First-principles data

In2MnFeO6 (space group P-6m2, no. 187), substitutional Sn impurity at the In site, 25% Sn / GGA-PBE (remark: not the ground state) / unit-cell parameter a 3.397 Å / lattice parameter c 12.25 Å / doped-site bond distance d_avg, averaged over the 6 nearest neighbours 2.199 Å / volume change per atom 1.017 %
SrBaRhO4 (space group I4mm, no. 107) / GGA-PBEsol / mean density of states in a window of roughly ±0.4 eV centred on EF 0.528 states/eV per atom
ordered W0.5Mo0.5O3 (space group Pm, no. 6), 2D form, 2 layers / vdW-DF-C09 (remark: doubtful) / E_vac − E_CBM 7.11 eV
ordered Zn0.25Cd0.75Te0.5Se0.5 (space group Cmm2, no. 35) / r²SCAN+D3(BJ) / hole effective mass mh* harmonically averaged over directions 0.232 m₀ / ΔH_mix relative to ZnCd3Te4 (P-43m) and ZnCd3Se4 (P-43m) 16.51 meV/atom
quartz-type germanium dioxide(0001) surface, 5.8 Å film / rigid-ion Morse (force field) / surface energy per unit area 2.29 J m⁻²
Ir3Ni2PtCu3 (space group P31m, no. 157) / PET-OMat-S (machine-learned potential) / formation energy per atom 0.04 eV/atom
CoFe(11-20) surface (space group P-6m2, no. 187), 7.5 Å film / MACE-MPA-0 (machine-learned potential) / surface energy per unit area 2.34 J m⁻²
Ta2Nb3C5 (space group R-3m), W substituting for Ta, 1 in 8 / PET-OMat-S (machine-learned potential) / ΔE_sub 1.76 eV
AgGaSeTe (space group Cc, no. 9) / HSE06@PBE / calculated min. direct gap 1.118 eV
rhodium, (110) slab, about 13 Å thick / GGA-PBEsol / mean density of states in a window of roughly ±0.2 eV centred on EF 1.482 states/eV per atom
ordered W0.5Mo0.5O2 (space group P-6m2, no. 187), neutral O interstitial, 24-atom cell / PBE+D3(BJ) / calculated largest energy gap near the Fermi level 0.573 eV / calculated energy of the lowest unoccupied state relative to the highest occupied state 0.573 eV
ordered In0.5Al0.5P0.5Sb0.5 (space group P3m1, no. 156), substitutional Cd impurity at the In site, 1 in 9 / LDA (remark: doubtful: it includes the strain energy of another functional's geometry) / ΔE_sub 0.05 eV
Pb2SeTe (space group R-3m) / GGA-PBE / calculated largest energy gap near the Fermi level 0.528 eV / calculated energy of the lowest unoccupied state relative to the highest occupied state 0.528 eV [expt.: PbSe0.5Te0.5 (alloy, Fm-3m): band gap = 0.3 eV (300 K, optical gap)]
ordered Cd0.4Hg0.2Zn0.4S(11-20) surface (space group R3m, no. 160), 8.0 Å film / r²SCAN+rVV10 / calculated min. direct gap 1.982 eV
HfPt2S6 (space group P-31m, no. 162), 2D form, 1 layer / r²SCAN+D3(BJ) / formation energy per atom -0.82 eV/atom
TiAu4 (space group C2/m, no. 12), substitutional Mn impurity at the Ti site, 1 in 6 / GGA-PBE / ΔE_sub 0.90 eV
ordered Ga0.875Al0.125P0.375As0.625 (space group Pm, no. 6) / r²SCAN (remark: doubtful: it includes the strain energy of another functional's geometry) / formation energy per atom -0.49 eV/atom
Laves phase CsBi2 (space group Fd-3m), Pb substituting for Bi, 1 in 16 / r²SCAN / unit-cell parameter a 9.767 Å / doped-site bond distance d_avg, averaged over the 6 nearest neighbours 3.451 Å / volume change per atom 0.284 %
WGeSi (space group I4mm, no. 107), substitutional In impurity at the Ge site, 1 in 9 / MACE-MPA-0 (machine-learned potential) / ΔE_sub 1.61 eV
ordered Ge0.5Si2.5N4 (space group I-4, no. 82), neutral vacancy on the N sublattice (next to 1 Ge and 2 Si), 28-atom cell / HSE06 / calculated largest energy gap near the Fermi level 1.616 eV / calculated energy of the lowest unoccupied state relative to the highest occupied state 1.218 eV / total magnetization of the cell 1 Bohr magnetons / maximum atom-resolved spin moment 0.176 Bohr magnetons
CaCl2 (space group R-3m), sheet, 1 layer / PET-OMat-S (machine-learned potential) (remark: doubtful: it includes the strain energy of another functional's geometry) / formation energy per atom -2.57 eV/atom
wurtzite aluminum phosphide(10-10) surface (space group P63mc, no. 186), 10.0 Å film / PBEsol+D3 / E_vac − E_CBM 3.92 eV
Co (space group Fm-3m), (110) surface, 6.1 Å film / GGA-PBEsol / vacuum work function 4.62 eV [expt.: Co (fcc, Fm-3m): work function = 5 eV]
monoclinic silver carbonate(001) surface, 9.8 Å film / r²SCAN / mean nearest-neighbour (NN) spacing 1.573 Å / slab thickness between the outermost nuclei 8.732 Å / min. internuclear distance 1.275 Å
Ag3In4 (space group Amm2) / PET-OMat-S (machine-learned potential) / modulus of rigidity (Hill average) 7.91 GPa / polycrystalline Young's modulus (Hill) 22.46 GPa / Poisson's ratio (Voigt–Reuss–Hill average) 0.420
indium bismuthide(100) surface (space group P4/nmm, no. 129), 9.9 Å film / PW91 (remark: doubtful: it includes the strain energy of another functional's geometry) / surface energy per unit area 0.37 J m⁻²
Ge4SSe2Te (space group Pm), neutral Te-on-Se antisite (site 2 of 2), 32-atom cell, from the pure elements / LDA (remark: doubtful: it includes the strain energy of another functional's geometry) / E_f 0.27 eV
TaVO5(010) surface (space group P21/m, no. 11), 9.3 Å film / r²SCAN / calculated min. direct gap 1.453 eV
ordered Cd0.5Zn0.5Te(11-20) surface (space group P3m1, no. 156), 4.5 Å film / HSE06@PBE / E_vac − E_CBM 2.97 eV
Ga2AlP2As (space group Imm2, no. 44) / PET-OMat-S (machine-learned potential) / formation energy per atom -0.44 eV/atom
AlGa3P4 (space group P-43m), Sn substituting for Ga, 1 in 12 / GGA-PBE (remark: doubtful: it includes the strain energy of another functional's geometry) / ΔE_sub 1.81 eV
L10 PdNi / MACE-MPA-0 (machine-learned potential) / modulus of rigidity (Hill average) 73.61 GPa / polycrystalline Young's modulus (Hill) 193.7 GPa / c11 272.4 GPa / c12 96.04 GPa / c13 153.1 GPa / c33 227.3 GPa